Computed values

- MgCd in Pm-3m: r2SCAN density of states within about 0.2 eV of the Fermi energy 0.313 states/eV per atom
- cubic ZnSe: PET-MAD-S 1.6 (machine-learned potential) mean atomic volume 23 Å³ per atom; vs lab value: volume = 22.55 Å³/atom (diffraction)
- MnGeS2 in C2/m, -1% biaxial strain in the (001) plane: r2SCAN largest atomic spin magnetic moment 4.350 μ_B
- spinel Cr<sub>2</sub>CdO<sub>4</sub> in Fd-3m, No. 227: PBE largest atomic spin magnetic moment 2.885 μ_B
- BAlPBi in R3m, at 4 GPa: r²SCAN+D3(BJ) density of states within about 0.2 eV of the Fermi energy 0.291 states/eV per atom, mean magnitude of the group velocity on the Fermi surface 9.862 10⁵ m/s
- Ga<sub>2</sub>Pt in P4/mmm, No. 123: r2SCAN density of states within about 0.2 eV of the Fermi energy 0.365 states/eV per atom, mean magnitude of the group velocity on the Fermi surface 8.306 10⁵ m/s
- Sn<sub>2</sub>Cu<sub>3</sub>Ag<sub>3</sub> in Pm, No. 6: PBE mean atomic volume 17 Å³ per atom
- Ag<sub>2</sub>Cl in P-3m1, No. 164: PET-OMat-S (machine-learned potential) single-crystal elastic constant C44 8.77 GPa, Poisson's ratio (Hill) 0.413, longitudinal wave velocity of the polycrystalline aggregate 3.057 km/s, transverse elastic wave velocity in the polycrystal 1.174 km/s, θ<sub>D</sub> from the mean sound velocity 145.9 K
- h-MgO in P63/mmc: r2SCAN static ε<sub>r</sub> 7; vs lab value: MgO (phase not stated): static permittivity = 9.65 (298 K, 10 kHz to 1 MHz)
- GePb<sub>3</sub>C<sub>3</sub>Sn in Pmm2, No. 25: PBEsol density of states within about 0.2 eV of the Fermi energy 0.177 states/eV per atom
- Zn<sub>2</sub>SSe in P3m1, No. 156, (0001) plane strained biaxially by +3%, remaining dimensions unchanged: revPBE+D3 calculated smallest direct gap 1.563 eV
- CuNi<sub>2</sub>Pt in P-6m2, No. 187: r2SCAN (remark: doubtful: it includes the strain energy of another functional's geometry) formation energy 0.1 eV atom⁻¹
- SnHfS<sub>4</sub>, two-dimensional (2D) nanosheet: r2SCAN electron affinity (EA) 6.3 eV
- MoW<sub>3</sub>S<sub>6</sub>Se<sub>2</sub> in Imm2, No. 44, (010) plane strained biaxially by +2%, remaining dimensions unchanged: GFN1-xTB (tight binding) directionally averaged hole effective mass (harmonic mean) 0.865 mₑ, strain energy 9.239 meV per atom, average in-plane normal stress (+ tensile, − compressive) 4.053 GPa
- Ba<sub>3</sub>Si<sub>4</sub> in P4<sub>2</sub>/mnm, No. 136, -0.75% isotropic strain within the (110) plane: PBEsol mean atomic volume 29 Å³ per atom
- Nb<sub>2</sub>S<sub>3</sub>Se, two-dimensional (2D) nanosheet: r2SCAN (remark: doubtful) work function 6.0 eV
- Zr<sub>3</sub>N<sub>4</sub> in I-43d, No. 220: PBEsol formation energy -1.4 eV atom⁻¹
- TiZrBa<sub>2</sub>O<sub>6</sub> in P4/mmm, No. 123: LDA unit-cell edge length a 5.720 Å, c 4.080 Å, calculated density 6.340 g/cm^3, average nearest-neighbor distance ⟨d<sub>NN</sub>⟩ 2.162 Å, d<sub>min</sub>(Ti–first shell) 1.956 Å, maximum first-shell Ti–neighbour separation r<sub>max</sub> 2.040 Å
- Ga<sub>6</sub>PAs<sub>2</sub>Sb<sub>3</sub> in Pm, No. 6: PET-MAD-S 1.6 (machine-learned potential) (remark: without LO-TO splitting) ω<sub>max</sub>(Γ) 326 cm⁻¹
- Ni<sub>4</sub>Ti<sub>3</sub> in R-3, No. 148: PBE unit-cell edge length a 11.26 Å, c 5.049 Å, calculated density 6.801 g/cm^3, average nearest-neighbor distance ⟨d<sub>NN</sub>⟩ 2.451 Å; vs lab value: a = 11.24, c = 5.077 Å (hexagonal cell)
- TiWO<sub>4</sub> in Cmmm, No. 65, -4.5% isotropic strain within the (100) plane: SevenNet-0 (machine-learned potential) (remark: doubtful: it relaxed to a cell whose proportions differ from the given one's by over 8%) mean atomic volume 11 Å³ per atom
- In<sub>2</sub>Cu<sub>2</sub>AgNi<sub>3</sub> in Pmm2, No. 25: PBE mean atomic volume 14 Å³ per atom
- α-PbF2 in Pnma: HSE06@PBE calculated smallest direct gap 5.842 eV; vs lab value: PbF2 (cubic, Fm-3m): band gap = 5.0 eV
- Ge<sub>2</sub>Al<sub>2</sub>Se<sub>5</sub> in P-3m1, No. 164: rev-vdW-DF2 (remark: doubtful) density of states within about 0.2 eV of the Fermi energy 0.035 states/eV per atom
- Al<sub>3</sub>InSc<sub>2</sub>N<sub>6</sub> in Cm, No. 8: TPSS directionally averaged hole effective mass (harmonic mean) 0.744 mₑ
- half-Heusler MgLiAs, +1.5% uniaxial deformation along [001]: GW (G0W0 from PBE) calculated band gap 2.0 eV
- Al<sub>2</sub>B<sub>4</sub>N<sub>5</sub>P in Cm, No. 8: r2SCAN (remark: doubtful: it includes the strain energy of another functional's geometry) formation energy -0.8 eV atom⁻¹
- ZrHfO<sub>4</sub> in P2<sub>1</sub>/c, No. 14, sheared by +3.38% between the [001] and [010] axes: LDA calculated band gap 3.6 eV
- Ni<sub>12</sub>PtCoMn<sub>2</sub> in I4/mmm, No. 139: PBEsol density of states within about 0.4 eV of the Fermi energy 1.297 states/eV per atom, near-E<sub>F</sub> spin polarization -34.24 %, largest atomic spin magnetic moment 3.187 μ_B
- CdMgPt4 in P-6: PBEsol calculated density 16.23 g/cm^3, average nearest-neighbor distance ⟨d<sub>NN</sub>⟩ 2.785 Å, unit-cell edge length a 4.854 Å, c 4.598 Å, average Cd-site bond length (12 nearest neighbors) 2.812 Å
- AlTi<sub>2</sub>Hf<sub>2</sub>N<sub>3</sub> in P-3m1, No. 164, P = 4 GPa: PET-OMat-S (machine-learned potential) mean atomic volume 12 Å³ per atom
- Cu2NiSn in Amm2, +2% biaxial strain in the (001) plane, other dimensions held: PET-OMat-S (machine-learned potential) strain energy 9.271 meV per atom, average in-plane normal stress (+ tensile, − compressive) 5.050 GPa